First-principles data

Ba2 I1 Sb1 (P3m1) (on the lattice of Pb2SbI) was studied in GGA-PBEsol, where its avg. NN distance r_NN equals 3.178 Å and its mean first-shell distance at the Ba site equals 3.231 Å.
When Fe2SiO4 (Fd-3m) is measured, the formation enthalpy is -1472 kJ/mol, or -2.179 eV/atom (298.15 K). Fe2SiO4 spinel was studied in GGA-PBEsol, where its ΔE_f equals -1.8 eV per atom.
Hf2 O6 Pb1 Sn1 (P4/mmm) was studied in MACE-MPA-0 (machine-learned potential), where its bulk modulus equals 171 GPa.
Within rev-vdW-DF2, Cr1 Mo1 O6 (Amm2) is found to have a mean atomic volume of 14 Å^3/atom.
Hf1 O8 Si1 Ti2 (Pmm2) was studied in GW (G0W0@PBE), where its computed lowest direct band-gap energy E_dir equals 4.155 eV.
C1 N2 Ta3 (Amm2) was studied in LAK, where its average DOS within approximately ±0.2 eV of the Fermi level equals 0.207 states/eV per atom.
Within LDA, Ti2MnCo (P4/mmm) (remark: doubtful) is found to have an average DOS within approximately ±0.2 eV of the Fermi level of 0.448 states/eV per atom.
CeMg2Si2-type BaPd2As2 was studied in PET-OMat-S (machine-learned potential) (remark: doubtful: it relaxed to a cell whose proportions differ from the given one's by over 8%), where its mean atomic volume equals 23 Å^3/atom.